First-principles data

zinc-blende CdS [F-43m] / DFT-PBEsol / directionally averaged lattice thermal conductivity κL at 300 K 15.72 W/mK / average lattice thermal conductivity of the isotopically pure crystal at 300 K 16.62 W/mK [observed: CdS (P63mc): thermal conductivity 20 W/(m K) (283 K, handbook value)]
CuPN2 [I-42d] / DFT-PBEsol (remark: doubtful: two programs disagree under PBEsol) / directionally averaged lattice thermal conductivity κL at 300 K 15.61 W/mK / κL perpendicular to c at 300 K 14.21 W/mK / average lattice thermal conductivity of the isotopically pure crystal at 300 K 15.68 W/mK
B3N2P [C222], at 1.5 GPa / PET-MAD-S 1.6 (machine-learned potential) / directionally averaged lattice thermal conductivity κL at 300 K 62.68 W/mK / average lattice thermal conductivity of the isotopically pure crystal at 300 K 65.27 W/mK
chalcopyrite ZnSiP2 [I-42d] / DFT-PBEsol / directionally averaged lattice thermal conductivity κL at 300 K 26.44 W/mK / κL perpendicular to c at 300 K 25.34 W/mK / c-axis component of the lattice thermal conductivity tensor at 300 K 28.63 W/mK / average lattice thermal conductivity of the isotopically pure crystal at 300 K 27.36 W/mK
MgCN2 [R-3m], +2% biaxial strain in the (11-20) plane / DFT-r2SCAN (remark: doubtful: two programs disagree under PBEsol) / directionally averaged lattice thermal conductivity κL at 300 K 21.82 W/mK / c-axis component of the lattice thermal conductivity tensor at 300 K 27.18 W/mK / average lattice thermal conductivity of the isotopically pure crystal at 300 K 22.60 W/mK
ZnCdSe2 [P3m1], 3/3 superlattice / PET-OMAD-S+D3(BJ) (machine-learned potential) / directionally averaged lattice thermal conductivity κL at 300 K 3.012 W/mK / κL perpendicular to c at 300 K 3.274 W/mK / c-axis component of the lattice thermal conductivity tensor at 300 K 2.490 W/mK / average lattice thermal conductivity of the isotopically pure crystal at 300 K 3.069 W/mK
3C-GaP / PET-OMat-S (machine-learned potential) / directionally averaged lattice thermal conductivity κL at 300 K 96.74 W/mK / average lattice thermal conductivity of the isotopically pure crystal at 300 K 106.3 W/mK [observed: thermal conductivity 0.77 W/(cm K) (cubic, 300 K)]
Mg2NCl [P63/mmc] / PET-OMat-S (machine-learned potential) / directionally averaged lattice thermal conductivity κL at 300 K 8.440 W/mK / κL perpendicular to c at 300 K 10.34 W/mK / c-axis component of the lattice thermal conductivity tensor at 300 K 4.646 W/mK / average lattice thermal conductivity of the isotopically pure crystal at 300 K 8.839 W/mK
cassiterite (SnO2) / PET-OMat-S (machine-learned potential) / directionally averaged lattice thermal conductivity κL at 300 K 33.67 W/mK / κL perpendicular to c at 300 K 27.78 W/mK / c-axis component of the lattice thermal conductivity tensor at 300 K 45.45 W/mK / average lattice thermal conductivity of the isotopically pure crystal at 300 K 35.41 W/mK [observed: thermal conductivity 0.302 W/(cm K) (ceramic, 310.5 K, 98 wt% SnO2, bulk density 6.56 g/cm3), thermal conductivity 55 W/(m K) (rutile, in the basal plane), thermal conductivity 98 W/(m K) (along c, 300 K)]
zinc-blende SiGe [F-43m] / DFT-PBEsol / directionally averaged lattice thermal conductivity κL at 300 K 115.5 W/mK / average lattice thermal conductivity of the isotopically pure crystal at 300 K 159.4 W/mK
zinc-blende InSb [F-43m] / DFT-PBEsol / directionally averaged lattice thermal conductivity κL at 300 K 13.98 W/mK / average lattice thermal conductivity of the isotopically pure crystal at 300 K 14.07 W/mK [observed: thermal conductivity 20 W/(m K) (300 K)]
cubic BAs, uniaxial strain ε = +1% along [001] / PET-OMAD-S+D3(BJ) (machine-learned potential) / directionally averaged lattice thermal conductivity κL at 300 K 656.0 W/mK / κL perpendicular to c at 300 K 655.2 W/mK / c-axis component of the lattice thermal conductivity tensor at 300 K 657.5 W/mK / average lattice thermal conductivity of the isotopically pure crystal at 300 K 703.8 W/mK [observed: unstrained BAs (F-43m): thermal conductivity 2400 W/(m K) (295 K, nanosecond TDTR with no transducer); unstrained BAs (zincblende, F-43m): thermal conductivity 1180 W/(m K) (single crystal, 298 K, isotopically pure 11B, highest of many spots, time-domain thermoreflectance)]
ScAgSe2 [P-3m1], at 1 GPa / PET-OMAD-S (machine-learned potential) / directionally averaged lattice thermal conductivity κL at 300 K 1.149 W/mK / κL perpendicular to c at 300 K 1.278 W/mK / c-axis component of the lattice thermal conductivity tensor at 300 K 0.892 W/mK / average lattice thermal conductivity of the isotopically pure crystal at 300 K 1.152 W/mK
InGaAl2N4 [R-3m], at 10 GPa / PET-OMAD-S (machine-learned potential) / directionally averaged lattice thermal conductivity κL at 300 K 14.71 W/mK / κL perpendicular to c at 300 K 17.10 W/mK / c-axis component of the lattice thermal conductivity tensor at 300 K 9.917 W/mK / average lattice thermal conductivity of the isotopically pure crystal at 300 K 14.78 W/mK
GeSi2 [Imma], uniaxial strain ε = +1% along [010] / PET-OMat-S (machine-learned potential) / directionally averaged lattice thermal conductivity κL at 300 K 47.86 W/mK / average lattice thermal conductivity of the isotopically pure crystal at 300 K 53.68 W/mK
α-PbO2-type GeO2 / PET-OMAD-S (machine-learned potential) / directionally averaged lattice thermal conductivity κL at 300 K 25.91 W/mK / average lattice thermal conductivity of the isotopically pure crystal at 300 K 26.89 W/mK [observed: GeO2 (P42/mnm): thermal conductivity 52.9 W/(m K) (film, 1100 nm, along c, 300 K, time-domain thermoreflectance)]
RuIn3 [P4_2/mnm], ε_biax = -2.4% in the (110) plane / PET-OMat-S (machine-learned potential) / directionally averaged lattice thermal conductivity κL at 300 K 3.371 W/mK / κL perpendicular to c at 300 K 3.655 W/mK / c-axis component of the lattice thermal conductivity tensor at 300 K 2.802 W/mK / average lattice thermal conductivity of the isotopically pure crystal at 300 K 3.384 W/mK [observed: unstrained RuIn3 (P42/mnm): thermal conductivity 2 W/(m K) (polycrystal, 290 K, steady state); unstrained RuIn3 (P42/mnm): thermal conductivity 5.5 W/(m K) (300 K, less the electrons' part, lattice part)]
Al4As3Sb [Pmm2], at 1.5 GPa / PET-OMAD-S+D3(BJ) (machine-learned potential) / directionally averaged lattice thermal conductivity κL at 300 K 30.38 W/mK / average lattice thermal conductivity of the isotopically pure crystal at 300 K 30.68 W/mK
MgZnO2 [P-3m1] / PET-OMat-S (machine-learned potential) / directionally averaged lattice thermal conductivity κL at 300 K 5.272 W/mK / κL perpendicular to c at 300 K 5.830 W/mK / c-axis component of the lattice thermal conductivity tensor at 300 K 4.155 W/mK / average lattice thermal conductivity of the isotopically pure crystal at 300 K 5.354 W/mK
In3AlAs4 [Pmm2] / PET-OMat-S (machine-learned potential) / directionally averaged lattice thermal conductivity κL at 300 K 13.23 W/mK / average lattice thermal conductivity of the isotopically pure crystal at 300 K 13.24 W/mK